Q: What does HSE06 hybrid DFT give for Cd2SnSiP4 (I-4)?
A: The calculated least direct gap is 2.03 eV and the calculated band gap with spin-orbit coupling is 2.02 eV.

Q: What does HSE06 hybrid DFT give for H3O2 (C2/c)?
A: The calculated least direct gap is 6.49 eV.

Q: What does HSE06 hybrid DFT give for strontium orthostannate (Sr2SnO4) (Pbam)?
A: The calculated least direct gap is 4.21 eV and the calculated band gap with spin-orbit coupling is 4.13 eV.
In the lab, Sr2SnO4 (Cmce) shows an optical gap of 4.6 eV (roughly, at an unstated temperature, by optical absorption).

Task: estimate the HSE06 hybrid DFT result for TaSbO4 (Pnna).
Answer: calculated least direct gap 4.19 eV
Experimentally, TaSbO4 (Pna21) has a band gap of 3.7 eV (powder, diffuse reflectance).

Task: estimate the HSE06 hybrid DFT result for niobium oxytrifluoride (NbOF3) (P2_12_12_1).
Answer: calculated least direct gap 5.42 eV

Q: What does HSE06 hybrid DFT give for Sr4PtO6 (R-3c)?
A: The calculated least direct gap is 3.96 eV.

Q: What does HSE06 hybrid DFT give for MgBeGe2As4 (I-4)?
A: The calculated least direct gap is 1.51 eV, the density is 4.48 g/cm³ and the energy above competing phases is 46 meV/atom.

Q: What does HSE06 hybrid DFT give for Cu2ZnSiTe2Se2 (Fmm2)?
A: The calculated least direct gap is 1.04 eV.

Q: What does r²SCANh give for In2GeTe (I-42d)?
A: The calculated least direct gap is 0.60 eV, the calculated band gap with spin-orbit coupling is 0.43 eV, the density is 5.50 g/cm³ and the energy above competing phases is -15 meV/atom.

Task: estimate the HSE06 hybrid DFT result for SrGe4O9 (P321).
Answer: calculated least direct gap 5.22 eV, density 4.84 g/cm³ and energy above competing phases -18 meV/atom

Task: estimate the HSE06 hybrid DFT result for TlIBr (I4/mmm).
Answer: calculated least direct gap 2.60 eV

Q: What does HSE06 hybrid DFT give for bismuth niobate (BiNbO4) (Pbcn)?
A: The calculated least direct gap is 3.68 eV and the calculated band gap with spin-orbit coupling is 3.18 eV.
Experimentally, BiNbO4 (phase not stated) has a band gap of 3.5 eV. Experimentally, BiNbO4 (P-1) has an optical gap of 3.36 eV (at an unstated temperature, by diffuse reflectance, on a polycrystal).